Computed values

Calculations on Fe2As2N3Br3 [P1] (on the lattice of Fe2P2N3Br3) with DFT (LDA) (remark: doubtful) yield a conduction-band effective mass of 3.42 m₀.
With DFT (PBEsol), we obtain for Al4PtGdGe2 [R-3m, #166] a density of 6.511 g/cm³, a mean nearest-neighbour distance of 2.588 Å, a lattice constant a of 4.149 Å, a unit-cell parameter c of 31.08 Å and a mean Pt-site bond distance (CN = 8) of 2.521 Å.
Calculations on In4Al3As4P3 [R3m] with DFT (PBEsol) yield a cell volume per atom of 25 Å³ per atom.
Calculations on BaTeH6 [C2, #5] with DFT (PBEsol) yield a cell volume per atom of 13 Å³ per atom.
Calculations on Sn4AgAuPtCo [Cm, #8] with PET-OMat-S (machine-learned potential) yield a formation energy per atom of -0.2 eV/atom.
With hybrid DFT (HSE06), we obtain for Pt2MoSe5Te [P3m1, #156] a calculated band gap E_g of 0.0 eV.
Calculations on ordered Hf2.5Zr0.5Se4 [P1, #1] (uniaxially strained by +0.5% along [001]) with DFT (r2SCAN) yield a density of states within about 0.4 eV of the Fermi energy of 0.450 states/eV per atom, an E_strained − E_unstrained of 0.205 meV per atom and an axial stress under uniaxial loading (tensile positive) of 0.546 GPa.
Calculations on Mo2HfO8 [P-3m1, #164] with DFT (PBEsol) (remark: doubtful: it includes the strain energy of another functional's geometry) yield a formation energy per atom of -2.4 eV/atom.
Calculations on Al5Ir2NiCo2 [P1, #1] (ordered variant in P1) with r2SCAN+rVV10 yield a calculated band gap E_g of 0.0 eV.
Calculations on Pt3RuTi2Si4 [P-4m2, #115] (at 15 gigapascals) with DFT (PBEsol) yield a cell volume per atom of 14 Å³ per atom.
With r2SCAN+D3(BJ), we obtain for C6H16B2Cl4N2 [P-1, #2] (+3% (001) biaxial strain) a cell volume per atom of 10 Å³ per atom.
Calculations on Ga3ZnCo4 [R-3m, #166] with hybrid DFT (HSE06) yield a cell volume per atom of 11 Å³ per atom.
Calculations on Ni3Zn2PtCu9 [Cm] with DFT (r2SCAN) yield a calculated band gap E_g of 0.0 eV.
With hybrid DFT (HSE06), we obtain for C14H24N2NiO15P4 [C2/c, #15] a calculated band gap E_g of 4.1 eV.
Calculations on V2Ti3C3N2 [I4/mmm, #139] (lattice parameters set to Hf3V2C3N2 values) with hybrid DFT (HSE06) yield a calculated band gap E_g of 0.0 eV.
With DFT (PBEsol), we obtain for CoAu5 [Cmmm, #65] (↑↓↑↓ spin stacking of (010) planes) a density of states within about 0.4 eV of the Fermi energy of 0.917 states/eV per atom, a largest atomic spin magnetic moment of 1.803 μB and an energy relative to the ferromagnetically initialized state of 53.09 meV per Co atom.
Calculations on Rh4Ti4AsP3 [P-43m, #215] with hybrid DFT (HSE06) yield a cell volume per atom of 16 Å³ per atom.
With PET-MAD-S 1.6 (machine-learned potential), we obtain for Au4CaSb2 [R-3m, #166] a cell volume per atom of 23 Å³ per atom.
In experiments on CO2 (alpha-CO2 (cubic), Pa-3), the highest zone-centre phonon is 2344 cm⁻¹ (film, 65 K, infrared transmission spectroscopy). Calculations on CO2 [Cmce] (at 1 GPa) with r2SCAN+rVV10 (remark: without LO-TO splitting) yield a highest optical phonon frequency at Γ of 2392 cm^-1.
With HISS+SOC, we obtain for C8H8O2Te2 [P-1, #2] a calculated minimum direct band gap of 0.903 eV.
Calculations on Ga5In2As7 [R3m, #160] with PET-OMat-S+D3(BJ) (machine-learned potential) yield a bulk modulus of 61 GPa.
With HSEsol, we obtain for MnK2I6 [Fm-3m, #225] a magnetic moment per atom of 0.3 Bohr magnetons per atom.
With MACE-MPA-0 (machine-learned potential), we obtain for ZnIr2Mn [R-3m, #166] a cell volume per atom of 14 Å³ per atom.
Calculations on Sb2AsBi [I-42d, #122] with DFT (r2SCAN) yield a calculated band gap E_g of 0.0 eV.
With hybrid DFT (HSE06), we obtain for MgIn5O8 [F-43m] (remark: doubtful: it includes the strain energy of another functional's geometry) a formation energy per atom of -1.7 eV/atom.
With DFT (r2SCAN), we obtain for PdSrBr6 [R-3, #148] a calculated band gap E_g of 1.0 eV.
Calculations on Zn2HgCdTe4 [Pm, #6] with DFT (PBEsol) yield a conduction-band effective mass of 0.04 m₀.
With MACE-MPA-0 (machine-learned potential), we obtain for NiPd2Fe [P4/mmm] (-1% biaxial strain in the (001) plane) an E_strained − E_unstrained of 1.655 meV per atom and an average in-plane normal stress (+ tensile, − compressive) of -2.030 GPa.
With rigid-ion Morse (force field), we obtain for Zn6TiO8 [Fm-3m] a bulk modulus of 154 GPa.
Calculations on Sn3SeTe2 [P-3m1, #164] (P-3m1-type order, 17% pairs of dissimilar atoms) with r2SCAN0 (remark: doubtful: it includes the strain energy of another functional's geometry) yield a configurational energy relative to the ordered P-3m1 structure containing 33% unlike pairs of -0.387 meV per atom.
Calculations on Ag2SnP2 [P-3m1] with DFT (r2SCAN) yield a density of states within about 0.2 eV of the Fermi energy of 0.378 states/eV per atom.
Measurements on Sn (phase not stated) find a Debye temperature of 199 K (limit as T approaches 0 K). Calculations on bct Sn [I4/mmm, #139] with DFT (PBEsol) yield an elastic-constant Debye temperature T_D of 150.3 K.